Simulation summary

Compound & Space group & System & Method & Remark & Result & expt. \\
\hline
rhombohedral In$_{2}$O$_{3}$ & - & - & DFT (PBE) & - & lattice constant a 5.575 Å; lattice constant c 14.76 Å; density 6.963 g/cm³; mean distance to the nearest neighbour 2.156 Å; shortest distance between two atoms 2.156 Å & a = 5.483, c = 14.493 Å (powder XRD), density = 7.311 g/cm³ (hexagonal) \\
RbAu intermetallic & Pm-3m & - & MACE-MPA-0 (machine-learned potential) & - & formation energy -0.29 eV per atom & - \\
HfCoNiSi$_{2}$ (hafnium cobalt nickel silicide) & P4/nmm & (100) surface, 5.5 Å slab & PET-OMat-S (machine-learned potential) & - & surface energy 2.25 J/m² & - \\
ordered Ge$_{0.5}$Si$_{0.5}$O$_{2}$ & Cmmm & point defect Sb$_\text{Si}$, sublattice concentration 1/4 & DFT (PBE) & doubtful & substitution energy 5.76 eV & - \\
GeO$_{2}$ & P6$_{4}$22 & - & PBE+D3(BJ) & - & formation energy -1.42 eV per atom & GeO2 (phase not stated): formation enthalpy = -580 kJ/mol (298 K) \\
Hf2Ni3Si4 & Cmce & (110) surface, 9.6 Å film & DFT (PBEsol) & - & work function 4.51 eV & - \\
Co$_{2}$Al intermetallic & P-3m1 & neutral point defect Va$_\text{Co}$ (next to 8 Co), Al-rich case, periodic cell with 36 atoms & DFT (LDA) & doubtful: it includes the strain energy of another functional's geometry & formation energy 1.20 eV & - \\
SnO$_{2}$ (tin oxide) & - & (100)-cut slab, around 11 Å in thickness & DFT (PBE) & - & ionization potential 7.24 eV & - \\
fcc Ag(111) surface & - & 7.2 Å slab & SCC-DFTB (tight binding) & - & surface energy 1.09 J/m² & Ag (Fm-3m): mean surface energy = 1.13 J/m² (solid-vapor) \\
ordered Si$_{0.5}$Sn$_{0.25}$Ge$_{0.25}$ & P-4m2 & - & DFT (LDA) & - & volume 23.8 Å³ per atom & - \\
TiNb2Co9 & Cmmm & - & PET-OMat-S (machine-learned potential) & - & volume 11.9 Å³ per atom & - \\
ordered W$_{0.5}$Mo$_{0.5}$Si$_{2}$ & P2$_{1}$/m & point defect Bi$_\text{Si}$ (next to 3 Mo, 5 Si and 2 W), with 6.25% bismuth & DFT (PBEsol) & - & density of states within about 0.4 eV of the Fermi level 0.179 states/eV per atom & - \\